First-principles data

Q: What does DFT-r2SCAN give for Co3 V2 [I4/mmm, No. 139] (at 4 GPa)?
A: The ΔV/V is -1.767 %.

Q: What does MACE-MPA-0 (machine-learned potential) give for Fe1 Si1 [P6/mmm, No. 191] (remark: without LO-TO splitting)?
A: The highest optical phonon frequency at Γ is 343 1/cm.
When Fe1 Si1 (cubic B20, P213) is measured, the highest zone-centre phonon is 436 cm⁻¹ (Raman scattering).

Q: What does DFT-PBEsol give for Hg1 Li2 Se4 Si1 [I-42m, No. 121] (remark: without LO-TO splitting)?
A: The highest optical phonon frequency at Γ is 434 1/cm.

Task: estimate the DFT-PBEsol result for Mg1 N2 Sr1 Zn1 [I4mm, No. 107] (remark: without LO-TO splitting).
Answer: highest optical phonon frequency at Γ 729 1/cm

Task: estimate the DFT-PBEsol result for Ba1 K2 Sb2 Sr1 [P-4m2, No. 115].
Answer: θD from elastic constants 163.9 K

Task: estimate the AM05 result for Ba2 Bi1 Ca1 Na3 P2 [Amm2, No. 38].
Answer: directionally averaged hole effective mass (harmonic mean) 0.281 m_e

Q: What does SOGGA give for Au1 Co1 P1 [P4/nmm, No. 129]?
A: The DOS within ~0.2 eV of EF is 0.976 states/eV per atom.

Task: estimate the DFT-r2SCAN result for Li2 Rb1 Sb1 [R-3m, No. 166].
Answer: calculated lowest direct bandgap 0.947 eV

Task: estimate the DFT-HSE06 result for stranskiite (CuZn2As2O8).
Answer: calculated Eg 3.83 eV

Q: What does SOGGA give for AlC2 [P6/mmm] (on the lattice of AlB2) (remark: without LO-TO splitting)?
A: The highest optical phonon frequency at Γ is 371 1/cm.

Q: What does PET-OMAD-S (machine-learned potential) give for N2 Nb1 Y1 [P63/mmc, No. 194] (+4.5% (0001) biaxial strain)?
A: The lowest optical phonon frequency at Γ (imaginary shown as negative) is 110.3 1/cm.

Q: What does optB86b-vdW give for Se4 Sn2 Te2 Ti1 [C2/m, No. 12]?
A: The DOS within ~0.2 eV of EF is 0.377 states/eV per atom.

Task: estimate the DFT-PBEsol result for HfTi2Fe3Al6 [Imm2] (remark: doubtful).
Answer: electron effective mass m* 3.06 m_e

Task: estimate the DFT-PBEsol result for B3 V2 [Cmcm, No. 63] (-2% (001) biaxial strain).
Answer: atomic volume 7.9 Å3/atom
Experiment gives unstrained B3 V2 (Cmcm) a volume of 8.41 Å³/atom (diffraction).

Task: estimate the DFT (LDA) result for Cd2 Hg1 Se4 Zn1 [Cm, No. 8].
Answer: B0 58 GPa

Q: What does HSE12 give for delta-AuSn [P63/mmc, No. 194] (-0.5% uniaxial strain parallel to [0001])?
A: The DOS within ~0.2 eV of EF is 0.299 states/eV per atom, the mean Fermi velocity ⟨vF⟩ is 12.11 10⁵ m/s, the E_strained − E_unstrained is 0.246 meV per atom and the uniaxial stress (+ tensile, − compressive) is -0.671 GPa.